Simulation summary

Within DFT-LDA, half-Heusler TiCoAs (remark: without LO-TO splitting) is found to have an ω_max(Γ) of 300 1/cm.
rhombohedral Ge1 Mg1 N2 (R-3m, no. 166) was studied in PET-OMAD-S (machine-learned potential) (remark: without LO-TO splitting), where its ω_max(Γ) equals 674 1/cm.
Within DFT (r2SCAN), cubic La1 Zn1 (Pm-3m, no. 221) (remark: without LO-TO splitting) is found to have an ω_max(Γ) of 117 1/cm.
Within DFT (PBEsol), tetragonal Al2 Cu1 Rh1 (P4/mmm, no. 123) (remark: without LO-TO splitting) is found to have an ω_max(Γ) of 372 1/cm.
tetragonal Al2 Ga1 N1 P2 (I-4m2, no. 119) was studied in DFT (PBEsol) (remark: without LO-TO splitting), where its ω_max(Γ) equals 507 1/cm.
When ZrC (Fm-3m) is measured, the zone-centre TO phonon is 13 THz (zone-centre optical mode, TO and LO not distinguished). Within PET-OMAD-S (machine-learned potential), rocksalt ZrC (Fm-3m, no. 225) (remark: without LO-TO splitting) is found to have an ω_max(Γ) of 399 1/cm.
Experimentally, GaN (F-43m) has a highest zone-centre phonon of 552 cm⁻¹. Within DFT (PBEsol), zincblende GaN (F-43m, no. 216) (remark: without LO-TO splitting) is found to have an ω_max(Γ) of 534 1/cm.
Within PET-OMAD-S (machine-learned potential), kotulskite (PdTe) (P63/mmc, no. 194) (at p = 2 GPa) (remark: without LO-TO splitting) is found to have an ω_max(Γ) of 197 1/cm.
Zr2RuSi (P63/mmc) was studied in DFT (PBEsol) (remark: without LO-TO splitting), where its ω_max(Γ) equals 393 1/cm.
tetragonal Cu1 Ru1 W2 (I4/mmm, no. 139) was studied in DFT (PBEsol) (remark: without LO-TO splitting), where its ω_max(Γ) equals 235 1/cm.
Within DFT (PBEsol), cubic Cu2 In1 Ni1 (F-43m, no. 216) (remark: without LO-TO splitting) is found to have an ω_max(Γ) of 218 1/cm.
As measured, SrO (Fm-3m) at ambient pressure has a highest zone-centre phonon of 224.2 cm⁻¹ (TO mode). B1 SrO (at p = 3 GPa) was studied in DFT (PBEsol) (remark: without LO-TO splitting), where its ω_max(Γ) equals 224 1/cm.
fcc LaH3 was studied in DFT (PBEsol) (remark: without LO-TO splitting), where its ω_max(Γ) equals 961 1/cm.
Within DFT (PBEsol), 2H-Ag (remark: without LO-TO splitting) is found to have an ω_max(Γ) of 172 1/cm.
Within DFT (PBEsol), tetragonal Hf1 Pt1 Ru1 Si2 (I-4m2, no. 119) (remark: without LO-TO splitting) is found to have an ω_max(Γ) of 572 1/cm.
Within DFT (PBEsol), rhombohedral Cu1 Mg1 O2 (R3m, no. 160) (remark: without LO-TO splitting) is found to have an ω_max(Γ) of 575 1/cm.